Simulation summary

Formula; Symmetry; Case; Functional; Result; expt.
BeAg2GeSe4; Ama2; -; GGA-PBEsol; "electronic density of states near the Fermi level (within about 0.4 eV) 0.393 states/eV per atom; total energy with respect to the I-4-ordered phase 104.1 meV/atom"; -
CuNb13O33; C2/m; +3% (100) biaxial strain; GGA-PBEsol; "energy relative to the unstrained structure 21.28 meV/atom; ⟨σ_∥⟩ (tension positive) 7.748 GPa"; -
BaSiP2O8; C2/m; -; GGA-PBEsol; E_f -2.73 eV atom⁻¹; -
NaCdF3; R3c; ε_[11-20] = -1%, uniaxial; HSE06; volume 14.6 Å3/atom; -
SrTi3O7; P21/m; +2% uniaxial strain along [100], other dimensions held; r²SCANh; calculated energy gap 3.75 eV; -
Ge6SSeTe4; P-3m1; -; GGA-PBEsol; E_f -0.12 eV atom⁻¹; -
CuSbS; Pmn2_1; -; MACE-MPA-0 (machine-learned potential); E_f -0.11 eV atom⁻¹; -
Yb4Bi2O; I4/mmm; -; GGA-PBEsol; volume 24.2 Å3/atom; -
Al2SeSCl2; Pm; ε_[010] = +1.2%, uniaxial; MN12-SX; calculated energy gap 4.81 eV; -
Cd3Hg2ZnTe6; Cm; -; r²SCAN; "lattice parameter along the a axis 19.97 Å; lattice parameter b 4.588 Å; c-axis lattice parameter 9.195 Å; calculated density 6.357 g cm⁻³; mean nearest-neighbour (NN) spacing 2.775 Å; angle between the a and c axes of the conventional cell 103.3 deg"; -
Ta3ReS8; P-6m2; +1.5% (0001) biaxial strain; rev-vdW-DF2; "electronic density of states near the Fermi level (within about 0.4 eV) 0.617 states/eV per atom; energy relative to the unstrained structure 6.311 meV/atom; ⟨σ_∥⟩ (tension positive) 3.688 GPa"; -
ordered PbSe0.5S1.5; Pmc2_1; -; HSE06; "calculated direct band gap 1.219 eV; median optical transition energy E_med 4.085 eV"; -
TaRuNiSi3; R3m; -; PBEsol+DMFT; "max. long-lived d moment (PM state) 0.049 Bohr magnetons; max. instantaneous d moment 1.396 Bohr magnetons; ratio of the quasiparticle effective mass to the band mass 1.052"; -
K2SeF2Cl4; I4/mmm; -; TPSS; volume 26.3 Å3/atom; -
Nb8Ag; I4/mmm; -; r²SCAN+D3(BJ)-ATM; electronic density of states near the Fermi level (within about 0.2 eV) 0.935 states/eV per atom; -
87R-SiC; -; -1.2% (11-20) biaxial strain; PET-OMat-S+D3(BJ) (machine-learned potential); volume 10.1 Å3/atom; unstrained SiC (R3m): volume 10.36 Å³/atom (diffraction)
Hf2InTe4; P2/m; -; MACE-MPA-0 (machine-learned potential); volume 34.0 Å3/atom; -
LaAuCuGa2; P4/nmm; -0.5% biaxial strain in the (001) plane; SevenNet-l3i5 (machine-learned potential); volume 19.9 Å3/atom; -
InTaO4; Cmcm; -2.4% biaxial strain in (001), no Poisson relaxation; r²SCAN; "orientationally averaged effective hole mass (harmonic average) 1.424 mₑ; energy relative to the unstrained structure 11.19 meV/atom; ⟨σ_∥⟩ (tension positive) -5.173 GPa"; -
BaCaGeS4; P2_1/m; -3% uniaxial deformation along [100], cell otherwise fixed; HSE06; calculated direct band gap 3.798 eV; -
Mo2Co3Si; P6_3/mmc; -; r²SCAN; volume 11.8 Å3/atom; -
BaCaMg4As4; Cmmm; -; GGA-PBEsol; "lowest photon energy hν with α ≥ 10 μm⁻¹ 1.689 eV; 589 nm reflectivity 44.39 %; real refractive index (589 nm) 4.377; optical constant k at λ = 589 nm 1.603; real refractive index (193 nm) 0.954; optical constant k at λ = 193 nm 2.151"; -
C8H26B2N4; P-1; -; HSE06+D3; "calculated density 1.120 g cm⁻³; mean nearest-neighbour (NN) spacing 1.139 Å; lattice parameter along the a axis 5.952 Å; lattice parameter b 6.525 Å; c-axis lattice parameter 8.211 Å; average B-site bond length (first coordination sphere) 1.211 Å"; -
PbHfS3; R-3c; -; r²SCAN; calculated energy gap 1.55 eV; -